DFT results

formula, space group, system, observed, theory, result
Ni3Ag3In2, "Pm, No. 6", -, -, PET-OMat-S (machine-learned potential), GH 28.03 GPa; Young's modulus E in the Hill approximation 77.46 GPa
cubic diamond (carbon), -, -, "shear modulus = 533 GPa (diamond, polycrystal, 298 K), Young's modulus = 1000 GPa (diamond, 298 K), C11 = 1076 GPa (diamond, single crystal, 298 K, adiabatic), C12 = 125.2 GPa (cubic, 298 K), C44 = 550 GPa (diamond, single crystal, 298 K)", GGA-PBEsol, GH 528.6 GPa; Young's modulus E in the Hill approximation 1139 GPa; elastic stiffness c11 1069 GPa; elastic stiffness c12 139.0 GPa; elastic stiffness c44 575.9 GPa
Pd3Rh, Pm-3m, -, -, SevenNet-l3i5 (machine-learned potential), GH 60.18 GPa; Young's modulus E in the Hill approximation 162.2 GPa; elastic stiffness c11 220.8 GPa; elastic stiffness c12 156.2 GPa; elastic stiffness c44 91.26 GPa; Poisson's ratio (Hill) 0.348
LaSrBi, "Imm2, No. 44", -, -, PET-MAD-S 1.6 (machine-learned potential), GH 23.03 GPa; Young's modulus E in the Hill approximation 57.68 GPa; Poisson's ratio (Hill) 0.252; longitudinal wave speed cL in a polycrystal 3.217 km/s; transverse wave speed cT in a polycrystalline solid 1.851 km/s; Debye temperature from elastic constants 185.6 K
CoAg3, "R-3m, No. 166", -, -, EAM (force field), GH 42.02 GPa; Young's modulus E in the Hill approximation 112.9 GPa; elastic stiffness c11 194.3 GPa; elastic stiffness c12 92.74 GPa; elastic stiffness c13 77.41 GPa; elastic stiffness c33 194.5 GPa
open-framework elemental silicon (Si24), -, -, "Si (Fd-3m): shear modulus = 66.6 GPa (isotropic aggregate from single-crystal elastic constants), Young's modulus = 160 GPa (300 K, nominal value), Poisson's ratio = 0.279, Vickers hardness = 1100 kgf/mm², or 10.79 GPa", GFN1-xTB (tight binding), GH 33.35 GPa; Young's modulus E in the Hill approximation 86.62 GPa; relative energy (diamond lattice taken as zero) 126.6 meV/atom; Poisson's ratio (Hill) 0.299; empirical Vickers hardness estimate 5.036 GPa
B3 magnesium monoxide, -, in the unit cell of ZnO, "unstrained MgO (phase not stated): Young's modulus = 310 GPa (single crystal, 298 K, whisker, along whisker axis); unstrained MgO (rock salt, Fm-3m): shear modulus = 130 GPa (293 K)", PW91, GH 43.08 GPa; Young's modulus E in the Hill approximation 115.0 GPa; elastic stiffness c44 78.30 GPa
Mg4As2Se, "P4/mmm, No. 123", -, -, MACE-MPA-0 (machine-learned potential), GH 24.12 GPa; Young's modulus E in the Hill approximation 62.37 GPa; elastic stiffness c11 92.29 GPa; elastic stiffness c12 25.70 GPa; elastic stiffness c13 25.18 GPa; elastic stiffness c33 117.3 GPa
PbSi7C4Ge4, "P3m1, No. 156", -, -, SevenNet-l3i5 (machine-learned potential), GH 23.42 GPa; Young's modulus E in the Hill approximation 63.90 GPa; elastic stiffness c11 106.3 GPa; elastic stiffness c12 49.97 GPa; elastic stiffness c13 69.74 GPa; elastic stiffness c33 129.0 GPa
baddeleyite-type TiO2, P21/c, -, "TiO2 (phase not stated): shear modulus = 112 GPa (298 K, isotropic average from single-crystal elastic constants); TiO2 (rutile, P42/mnm): Poisson's ratio = 0.29, longitudinal speed of sound = 9.2 km/s (single crystal, 298 K, Hill average from single-crystal constants, Brillouin scattering), transverse speed of sound = 5.076 km/s (single crystal, 298 K, Hill average from single-crystal constants, Brillouin scattering), Debye temperature = 760 K; TiO2 (tetragonal): Young's modulus = 280 GPa", PET-OMat-S (machine-learned potential), GH 79.89 GPa; Young's modulus E in the Hill approximation 201.9 GPa; Poisson's ratio (Hill) 0.264; longitudinal wave speed cL in a polycrystal 7.497 km/s; transverse wave speed cT in a polycrystalline solid 4.245 km/s; Debye temperature from elastic constants 653.0 K
clausthalite (lead monoselenide), -, -, "shear modulus = 26.2 GPa (isotropic average of measured elastic constants), Young's modulus = 66.9 GPa (clausthalite), C11 = 117.8 GPa (cubic, single crystal, 298 K), C12 = 19.3 GPa (rock salt, 298 K), C44 = 15.9 GPa (300 K)", GGA-PBEsol, GH 30.40 GPa; Young's modulus E in the Hill approximation 76.85 GPa; elastic stiffness c11 139.6 GPa; elastic stiffness c12 11.62 GPa; elastic stiffness c44 17.53 GPa
rock-salt zinc monoxide, "Fm-3m, No. 225", -, "ZnO (P63mc): shear modulus = 45.6 GPa (ceramic, pore-free), Young's modulus = 123.5 GPa (bulk reference value, conventional grain size); ZnO (hexagonal, P63mc): Poisson's ratio = 0.358 (polycrystal, 293 K)", rigid-ion Morse (force field), GH 114.2 GPa; Young's modulus E in the Hill approximation 285.6 GPa; elastic stiffness c11 326.3 GPa; elastic stiffness c12 123.5 GPa; elastic stiffness c44 123.6 GPa; Poisson's ratio (Hill) 0.251